Calculated properties

crystal, symmetry, system, functional, remark, result, lab value
TiCoNi2, #123, -, r²SCAN, -, ρ 8.168 g/cm^3; mean nearest-neighbour (NN) spacing 2.494 Å; unit-cell parameter a 3.527 Å; c-axis lattice parameter 3.664 Å; mean distance d_avg of the 12 nearest atoms from the Co site 2.526 Å, -
Sc2Ni9Ga, #123, (001) in-plane biaxial strain of -2.4%, MACE-MPA-0 (machine-learned potential), -, energy difference ΔE with respect to the unstrained lattice 9.076 meV per atom; average of the two in-plane principal stresses (tension taken as positive) -5.063 GPa, -
cubic HgTe, #216, (110) in-plane biaxial strain of -1%, PET-MAD-S 1.6 (machine-learned potential), -, energy difference ΔE with respect to the unstrained lattice 0.909 meV per atom; average of the two in-plane principal stresses (tension taken as positive) -0.511 GPa, -
MnInAsSe, R3m, -, GGA-PBEsol, not the ground state, min. optical phonon freq. at Γ (imag. as negative) 40.99 cm-1, -
Ba3SrTa2O9, #164, -, SevenNet-l3i5 (machine-learned potential), -, formation energy from the elements -2.98 eV/atom, -
GaTaO4, #65, -, LDA (VWN), -, direction-averaged hole mass mh (harmonic mean) 1.716 m_e, -
Li2GeTe3, #9, -, HSE, -, direction-averaged hole mass mh (harmonic mean) 0.721 m_e, -
LuGaH4F2, #139, -, HSE, -, ρ 4.072 g/cm^3; mean nearest-neighbour (NN) spacing 1.822 Å; unit-cell parameter a 5.317 Å; c-axis lattice parameter 8.270 Å; mean distance d_avg of the 6 nearest atoms from the Ga site 1.802 Å, -
CsRb3Gd4Te8, #166, -, HSE, -, Debye temperature derived from elastic moduli 171.1 K, -
Zr2TiGe2, P4/mbm, -, OFR2, -, cell volume per atom 18.1 Å3/atom, -
C14H18Br2I2N2, #2, -, PET-MAD-S 1.6 (machine-learned potential), -, cell volume per atom 13.4 Å3/atom, "volume = 12.17 Å³/atom (120 K, diffraction)"
KHfS2, #166, -, DFT-LDA, -, min. optical phonon freq. at Γ (imag. as negative) 120.6 cm-1, -